DFT results

NaPb [P4/mmm] was studied in GGA-PBEsol (remark: without LO-TO splitting), where its maximum zone-center phonon frequency (no LO-TO splitting) equals 168 cm^-1.
Within GGA-PBEsol, Al2AgCo [P4/mmm, no. 123] (-3% isotropic strain within the (001) plane) (remark: without LO-TO splitting) is found to have a maximum zone-center phonon frequency (no LO-TO splitting) of 338 cm^-1.
BiIn2SbTe4 [C2/m, no. 12] was studied in PET-OMat-S (machine-learned potential) (remark: without LO-TO splitting), where its maximum zone-center phonon frequency (no LO-TO splitting) equals 113 cm^-1.
LaYAl2O6 [I-42m] was studied in MACE-MPA-0 (machine-learned potential) (remark: without LO-TO splitting), where its maximum zone-center phonon frequency (no LO-TO splitting) equals 738 cm^-1.
Within DFT-LDA, an ultrathin sheet of PbO (plumbous oxide) (remark: without LO-TO splitting) is found to have a maximum zone-center phonon frequency (no LO-TO splitting) of 519 cm^-1.
Within PET-MAD-S 1.6 (machine-learned potential), InLi3 [I4/mmm, no. 139] (lattice fixed to that of Li3Al) (remark: without LO-TO splitting) is found to have a maximum zone-center phonon frequency (no LO-TO splitting) of 396 cm^-1.
Within PET-OMat-S (machine-learned potential), AlYBN3 [P3m1, no. 156] (remark: without LO-TO splitting) is found to have a maximum zone-center phonon frequency (no LO-TO splitting) of 1173 cm^-1.
TiIrSi2 [Pmn2_1, no. 31] was studied in PET-OMat-S (machine-learned potential) (remark: without LO-TO splitting), where its maximum zone-center phonon frequency (no LO-TO splitting) equals 406 cm^-1.
Within GGA-PBEsol, zinc-blende GaAs [F-43m] (remark: without LO-TO splitting) is found to have a maximum zone-center phonon frequency (no LO-TO splitting) of 267 cm^-1. As measured, it has a highest zone-centre phonon of 268.2 cm⁻¹ (far-infrared ellipsometry).
ordered Sn0.5Si0.5O2 [Cmmm, no. 65] was studied in GGA-PBE (remark: without LO-TO splitting), where its maximum zone-center phonon frequency (no LO-TO splitting) equals 802 cm^-1.
ordered Mg0.5Hg0.5Se [P3m1, no. 156] was studied in vdW-DF-cx (remark: without LO-TO splitting), where its maximum zone-center phonon frequency (no LO-TO splitting) equals 271 cm^-1.
Within SevenNet-l3i5 (machine-learned potential), AuBiS4 [P2/m] (remark: without LO-TO splitting) is found to have a maximum zone-center phonon frequency (no LO-TO splitting) of 480 cm^-1.
elpasolite LuLiCs2Cl6 was studied in GGA-PBEsol (remark: without LO-TO splitting), where its maximum zone-center phonon frequency (no LO-TO splitting) equals 286 cm^-1.
Al4CuAg [P4/mmm, no. 123] was studied in PET-OMAD-S (machine-learned potential) (remark: without LO-TO splitting), where its maximum zone-center phonon frequency (no LO-TO splitting) equals 330 cm^-1.
Within PET-OMat-S (machine-learned potential), FeGeSi [Cmmm, no. 65] (remark: without LO-TO splitting) is found to have a maximum zone-center phonon frequency (no LO-TO splitting) of 400 cm^-1.
Within PET-OMat-S (machine-learned potential), ZnPbS2 [P-4m2, no. 115] (remark: without LO-TO splitting) is found to have a maximum zone-center phonon frequency (no LO-TO splitting) of 267 cm^-1.
Within GGA-PBEsol, Li2NaH3 [P-3m1, no. 164] (+2% [11-20] uniaxial strain) (remark: without LO-TO splitting) is found to have a maximum zone-center phonon frequency (no LO-TO splitting) of 989 cm^-1.
Cu2Ni [I4/mmm, no. 139] was studied in GGA-PBE (remark: without LO-TO splitting), where its maximum zone-center phonon frequency (no LO-TO splitting) equals 242 cm^-1.
Within GGA-PBEsol, thortveitite-type In2Ge2O7 [C2/m] (+1% uniaxial strain along [001]) (remark: without LO-TO splitting) is found to have a maximum zone-center phonon frequency (no LO-TO splitting) of 975 cm^-1.
Zn2CaP2 [P-3m1, no. 164] (ε_biax = +3% in the (10-10) plane, all other strains zero) was studied in MACE-MPA-0+D3(BJ) (machine-learned potential) (remark: without LO-TO splitting), where its maximum zone-center phonon frequency (no LO-TO splitting) equals 276 cm^-1.
Within PET-MAD-S 1.6 (machine-learned potential), an ultrathin sheet of Si3H (in-plane strain: -1%, biaxial) (remark: without LO-TO splitting) is found to have a maximum zone-center phonon frequency (no LO-TO splitting) of 2160 cm^-1.
Within PET-OMat-S+D3(BJ) (machine-learned potential), Al4Se3S [P3m1] (on the lattice of Ga4Se3S) (remark: without LO-TO splitting) is found to have a maximum zone-center phonon frequency (no LO-TO splitting) of 460 cm^-1.
Within Stillinger-Weber (force field), Cd3HgZn2S6 [Cm] (remark: without LO-TO splitting) is found to have a maximum zone-center phonon frequency (no LO-TO splitting) of 434 cm^-1.
Within PET-OMat-S (machine-learned potential), Ge5Si7 [Cm, no. 8] (remark: without LO-TO splitting) is found to have a maximum zone-center phonon frequency (no LO-TO splitting) of 473 cm^-1.
Within PBE+D3, ordered GaP0.5As0.5 [P3m1, no. 156] (-3% isotropic strain within the (10-10) plane) (remark: without LO-TO splitting) is found to have a maximum zone-center phonon frequency (no LO-TO splitting) of 377 cm^-1.
ZrPbO2Se [P4/mmm, no. 123] was studied in DFT-LDA (remark: without LO-TO splitting), where its maximum zone-center phonon frequency (no LO-TO splitting) equals 434 cm^-1.
PtAgMg2 [Fm-3m, no. 225] (pressurized to 8 GPa) was studied in r²SCAN (remark: without LO-TO splitting), where its maximum zone-center phonon frequency (no LO-TO splitting) equals 317 cm^-1.
Within EAM (force field), TiTaCo3Al3 [P-4m2] (remark: without LO-TO splitting) is found to have a maximum zone-center phonon frequency (no LO-TO splitting) of 329 cm^-1.
Ta2NbC3 [P-62m] was studied in PET-OMat-S (machine-learned potential) (remark: without LO-TO splitting), where its maximum zone-center phonon frequency (no LO-TO splitting) equals 769 cm^-1.
Hf2ScNaO6 [I-42m, no. 121] was studied in MACE-MPA-0+D3(BJ) (machine-learned potential) (remark: without LO-TO splitting), where its maximum zone-center phonon frequency (no LO-TO splitting) equals 832 cm^-1.
TaSbO5 [Pm, no. 6] was studied in GGA-PBE (remark: without LO-TO splitting), where its maximum zone-center phonon frequency (no LO-TO splitting) equals 859 cm^-1.
Within GGA-PBE, MgZnF4 [Cmmm] (remark: without LO-TO splitting) is found to have a maximum zone-center phonon frequency (no LO-TO splitting) of 491 cm^-1.